First-principles data

Crystal	Space group	System	Theory	Result	experiment
2H-WS2	P63/mmc	+1.5% biaxial strain in the (0001) plane	LDA (VWN)	m_h* (harmonic average over directions) 0.632 m0	WS2 (single-layer 2H, P63/mmc): hole mass = 0.45 m_e (monolayer, doped, 85 K, ARPES)
Hf₃Zr₂N₅	C2/m	ε_biax = +1.5% in the (001) plane	SevenNet-l3i5 (machine-learned potential)	strain energy per atom 7.510 meV per atom; average in-plane stress (tensile positive) 6.619 GPa	-
CsCdI₃	Pm3̄m	-	r2SCAN meta-GGA	calculated density 4.848 g cm⁻³; mean distance to the closest neighbouring atom 3.241 Å; lattice parameter a 5.985 Å; mean distance d_avg of the 2 nearest atoms from the I site 2.993 Å	-
FeCo₅Pt₆	Cmmm	under biaxial strain of +3% in the (001) plane, other dimensions fixed	GGA-PBE	net spin moment 1.24 Bohr magnetons per atom	-